Simulation summary

We ran r2SCAN meta-GGA on Ba4As3 in #220 and found that its volume per atom is 36 Å3/atom.
We ran r2SCAN meta-GGA on Fe5Al3 in #229 and found that its volume per atom is 12 Å3/atom.
We ran HSE06+D3 on SrPb7Ti12O32 in Cm and found that its volume per atom is 13 Å3/atom.
When Co6Pd5 in P-1 (no spin) is calculated with r2SCAN meta-GGA, the volume per atom is 12 Å3/atom.
We ran HSE06+D3 on RuSeS in #198 and found that its volume per atom is 15 Å3/atom.
When Ca2AlTiO5 in #46 is calculated with r2SCAN meta-GGA, the volume per atom is 12 Å3/atom.
When Y5Ge2O12 in #12 is calculated with r2SCAN meta-GGA, the volume per atom is 13 Å3/atom.
When Pd3Ag in #139 is calculated with r2SCAN meta-GGA, the volume per atom is 15 Å3/atom.
When TiSi2O6 in C2 is calculated with r2SCAN meta-GGA, the volume per atom is 14 Å3/atom.
We ran r²SCAN+rVV10 on Cu2MgSiTe4 in I-4 and found that its volume per atom is 27 Å3/atom.
We ran r2SCAN meta-GGA on Sr2Ru2O7 in #227 and found that its volume per atom is 13 Å3/atom.
When LaScIr in P4/nmm is calculated with r2SCAN meta-GGA, the volume per atom is 24 Å3/atom.
We ran r2SCAN meta-GGA on Hf3AlO in Cmcm and found that its volume per atom is 16 Å3/atom.
We ran r2SCAN meta-GGA on Rb3CuO2 in #14 and found that its volume per atom is 24 Å3/atom. In experiments on Rb3CuO2 (P21/c), the volume is 23.79 Å³/atom (diffraction).
When pyrite FeS2 in Pa-3 (no spin) is calculated with r2SCAN meta-GGA, the volume per atom is 13 Å3/atom. Experiment gives FeS2 (Pa-3) a volume of 13.24 Å³/atom (diffraction).
We ran r2SCAN meta-GGA on ordered Hg0.5Zn0.5S in #122 and found that its volume per atom is 22 Å3/atom.